Calculated properties

HSE12s predicts that rhombohedral ScGa5InSb7 (space group #160) (at the lattice parameters of InGa5AlSb7) has a calculated bandgap energy of 0.77 eV. HSE06 hybrid DFT predicts that monoclinic Rb2HSeI (space group #11) has a calculated bandgap energy of 4.01 eV. rev-vdW-DF2 predicts that Pb2Ge2S3Se (space group R-3m) (remark: doubtful: the gap is so narrow that the bands may be crossed or inverted) has a calculated bandgap energy of 0.10 eV. DD-r²SCANH predicts that hexagonal AuAgCs6O2 (space group #187) has a calculated bandgap energy of 3.06 eV. HSE06 hybrid DFT gives cubic Al8AuPt3 (space group #221) a calculated bandgap energy of 0.00 eV. HSE06 hybrid DFT predicts that trigonal SnLi2N2 (space group #164) has a calculated bandgap energy of 3.19 eV. DFT (PBEsol) gives Ag2AlGaS4 (space group I-4) a calculated bandgap energy of 1.39 eV. In experiments on BeSe (F-43m), the band gap is 4.2 eV. GW (G₀W₀@r²SCAN) gives wurtzite BeSe a calculated bandgap energy of 4.57 eV. HSE06 hybrid DFT predicts that HfZrCSb (space group P63mc) has a calculated bandgap energy of 0.00 eV. LDA+SOC predicts that trigonal Zr3S4Te2 (space group #164) (P = 3 GPa) has a calculated bandgap energy of 0.00 eV. HSE06 hybrid DFT predicts that YAgSeS (space group P3m1) (+1% biaxial strain in the (0001) plane) has a calculated bandgap energy of 2.64 eV. When Cu2O (Pn-3m) at ambient pressure is measured, the band gap is 2.1 eV (298 K). HSE06 hybrid DFT predicts that cuprite (Cu2O) (P = 8 GPa) has a calculated bandgap energy of 2.14 eV. In the lab, unstrained MgTe (F-43m) shows a band gap of 3.6 eV. DSH predicts that MgTe (space group F-43m) (-2.4% uniaxial strain along [001]) has a calculated bandgap energy of 3.67 eV. SCAN+rVV10 predicts that rhombohedral Pb3GeSi6 (space group #160) has a calculated bandgap energy of 0.00 eV. DFT (PBEsol) gives Y3Co2Ga (space group P4/mmm) (-1.5% biaxial strain in the (001) plane) a calculated bandgap energy of 0.00 eV. GW (G₀W₀@PBEsol) gives L12 HfPt3 (space group Pm-3m) a calculated bandgap energy of 0.00 eV.